Calculated properties

Crystal & Space group & Case & Theory & Remark & top zone-centre optical mode [cm⁻¹] & lab value \\
\hline
ZnHg4SSe4 & Imm2, no. 44 & cell parameters taken from ZnCd4SSe4 & DFT (r2SCAN) & without LO-TO splitting & 256 & - \\
SiGe7 & P-4m2 & at 4 GPa & PET-MAD-S 1.6 (machine-learned potential) & without LO-TO splitting & 409 & - \\
RbScO2 & P6_3/mmc, no. 194 & ε_[1-100] = -2%, uniaxial & hybrid DFT (HSE06) & without LO-TO splitting & 620 & - \\
WOBr2I2 & C2/m & - & vdW-DF-cx & without LO-TO splitting & 571 & - \\
AgCuTlInSe4 & I-4, no. 82 & - & BEEF-vdW & without LO-TO splitting & 191 & - \\
Cd5HgSTe5 & P3m1, no. 156 & - & DFT (r2SCAN) & without LO-TO splitting & 269 & - \\
TaNbRu4Ir2 & I4/mmm & - & SevenNet-0 (machine-learned potential) & without LO-TO splitting & 177 & - \\
CsLiH2 & R3m & - & DFT (r2SCAN) & without LO-TO splitting & 853 & - \\
PtNi2Al3 & P4/mmm, no. 123 & - & PET-OMat-S (machine-learned potential) & without LO-TO splitting & 337 & - \\
hcp Co & P63/mmc & -2% uniaxial strain along [1-100] & PET-OMat-S (machine-learned potential) & without LO-TO splitting & 265 & - \\
BaN6 & Fddd, no. 70 & - & DFT (LDA) & doubtful: it relaxed to a cell whose proportions differ from the given one's by over 8%; without LO-TO splitting & 2169 & - \\
Ga4PNSb2 & Amm2, no. 38 & - & DFT (r2SCAN) & without LO-TO splitting & 470 & - \\
SnGeSSe & Pmmn, no. 59 & - & optB88-vdW & without LO-TO splitting & 208 & - \\
SrZnGaN & P4/nmm & - & DFT-PBEsol & without LO-TO splitting & 721 & - \\
SnGe2SiO8 & Immm & - & DFT-PBEsol & without LO-TO splitting & 850 & - \\
AuC2N3 & Cmcm, no. 63 & (001) in-plane biaxial strain of +1.2% & r²SCAN+D3(BJ) & without LO-TO splitting & 2434 & - \\
Ca2MgN2 & C2/m, no. 12 & (001) in-plane biaxial strain of +0.5% & DFT (r2SCAN) & without LO-TO splitting & 571 & - \\
Nb2C & P-3m1, no. 164 & -3.6% strain along [0001], no Poisson relaxation & DFT (r2SCAN) & without LO-TO splitting & 636 & - \\
BaCuAlSi2 & I-4m2, no. 119 & ε_[001] = +0.8%, uniaxial & DFT (r2SCAN) & without LO-TO splitting & 342 & - \\
AlIn3NP3 & Cm, no. 8 & +3.6% [100]/[010] shear strain & GFN1-xTB (tight binding) & without LO-TO splitting & 524 & - \\
beta-cristobalite SiO2 & I-42d, no. 122 & - & Tersoff (force field) & without LO-TO splitting & 1230 & SiO2 (P42/mnm): highest zone-centre phonon 966.2 cm⁻¹ (Raman) \\
ZrMoS3Te & P3m1, no. 156 & - & HSE06+D3(BJ) & without LO-TO splitting & 474 & - \\
Ca3Sc2O7 & I4/mmm, no. 139 & - & MACE-MPA-0 (machine-learned potential) & without LO-TO splitting & 621 & - \\
InS & I4/mmm & - & DFT-PBEsol & without LO-TO splitting & 270 & InS (Pnnm): highest zone-centre phonon 317.6 cm⁻¹ (single crystal, 300 K, Raman scattering) \\